Simulation summary

We ran LDA on In2GaAlSb3As (P1) (+2% biaxial strain in the (001) plane) and found that its V/N is 29.7 Å3/atom. We ran MACE-MPA-0 (machine-learned potential) on NbIrSn (F-43m) (-0.8% biaxial strain in the (001) plane) and found that its V/N is 20.3 Å3/atom. When CoPt<sub>8</sub> (#139) (-0.75% biaxial strain parallel to (001)) is calculated with MEAM (force field), the V/N is 14.7 Å3/atom. We ran HSE06 on Ni2AgSb (Fm-3m) and found that its V/N is 14.4 Å3/atom. We ran MACE-MPA-0 (machine-learned potential) on Ca3Pt2Au (P4/mmm) and found that its V/N is 22.1 Å3/atom. We ran PBEsol on Ag<sub>3</sub>PS<sub>4</sub> (#31) (+1.5% biaxial strain parallel to (001)) and found that its V/N is 20.9 Å3/atom. Experiment gives unstrained Ag3PS4 (Pmn21) a volume of 21.32 Å³/atom (diffraction). We ran LDA on T′-phase La<sub>2</sub>CuO<sub>4</sub> (-1.5% biaxial strain parallel to (100)) and found that its V/N is 13.6 Å3/atom. In the lab, unstrained La2CuO4 (Cmce) shows a volume of 13.58 Å³/atom (diffraction). When PbBi<sub>2</sub>SnO<sub>6</sub> (#146) is calculated with B1WC, the V/N is 15.3 Å3/atom. We ran PBEsol on CdZn<sub>5</sub>Se<sub>6</sub> (#160) and found that its V/N is 23.3 Å3/atom. We ran r²SCAN on TiNiGe (#62) (-0.75% biaxial strain parallel to (001)) and found that its V/N is 13.6 Å3/atom. We ran rMS-RPBEl on ordered Ba<sub>0.5</sub>Sr<sub>0.5</sub>Ga<sub>2</sub>O<sub>4</sub> (#162) and found that its V/N is 15.1 Å3/atom. When Ta<sub>4</sub>Nb<sub>4</sub>NiPd<sub>3</sub> (#107) (under 1.5 GPa pressure) is calculated with PET-OMAD-S (machine-learned potential), the V/N is 16.2 Å3/atom. When Ta<sub>6</sub>IrPd (#139) is calculated with PBEsol, the V/N is 16.8 Å3/atom. We ran HISS+SOC on ordered Ga<sub>0.5</sub>Al<sub>1.5</sub>NSb (#156) and found that its V/N is 17.8 Å3/atom. We ran r²SCAN+SOC on W<sub>2</sub>SiC (#44) and found that its V/N is 12.8 Å3/atom. When ordered Hf<sub>0.5</sub>Zr<sub>0.5</sub>TaGe (#107) is calculated with r²SCAN, the V/N is 18.4 Å3/atom. When Mg2ZrO4 (Imma) is calculated with SevenNet-0 (machine-learned potential), the V/N is 12.2 Å3/atom. When SrAcInO<sub>4</sub> (#107) is calculated with PBEsol, the V/N is 15.6 Å3/atom. When AgCr<sub>4</sub>NiSe<sub>8</sub> (#216) is calculated with r²SCAN (remark: doubtful), the V/N is 20.8 Å3/atom. We ran WC on AuIn (#141) and found that its V/N is 20.2 Å3/atom. We ran PBEsol on Mn4CN (Fdd2) and found that its V/N is 9.3 Å3/atom. We ran LDA on ordered In<sub>2</sub>Se<sub>2.5</sub>S<sub>0.5</sub> (#8) (-1.2% uniaxial strain parallel to [010]) and found that its V/N is 23.9 Å3/atom. When wurtzite ZnSe (P63mc) (-3% biaxial strain in the (10-10) plane) is calculated with r²SCAN+D4, the V/N is 21.7 Å3/atom. Experiment gives unstrained ZnSe (P63mc) a volume of 22.39 Å³/atom (diffraction). When Ba<sub>2</sub>SrIn<sub>2</sub>AsP<sub>3</sub> (#8) is calculated with r²SCAN+D3(BJ), the V/N is 28.3 Å3/atom. When PtIr<sub>2</sub>Cu<sub>3</sub> (#187) (+1.5% biaxial strain parallel to (0001)) is calculated with r²SCAN-L, the V/N is 13.9 Å3/atom. We ran mBEEF on A15 W and found that its V/N is 15.7 Å3/atom. Experiment gives W (Pm-3n) a volume of 16.42 Å³/atom (diffraction). When wurtzite MgTe (P63mc) is calculated with PET-MAD-S 1.6 (machine-learned potential), the V/N is 33.8 Å3/atom. When it is measured, the volume is 33.00 Å³/atom (diffraction). We ran PET-MAD-S 1.6 (machine-learned potential) on FrNa<sub>2</sub>AsS<sub>4</sub> (#121) (+1.5% biaxial strain parallel to (100)) and found that its V/N is 30.0 Å3/atom. When ordered W<sub>0.25</sub>Mo<sub>0.75</sub>S<sub>1.5</sub>Te<sub>0.5</sub> (#156) (+1.2% biaxial strain parallel to (0001)) is calculated with rVV10, the V/N is 20.8 Å3/atom. When V4ZnCuC2 (P-6m2) is calculated with PBEsol, the V/N is 11.4 Å3/atom. When HfZr3Pt2 (P4mm) is calculated with HSE06, the V/N is 19.7 Å3/atom. When ordered ZnGe<sub>0.5</sub>Si<sub>0.5</sub>As<sub>2</sub> (#121) is calculated with HISS, the V/N is 21.7 Å3/atom.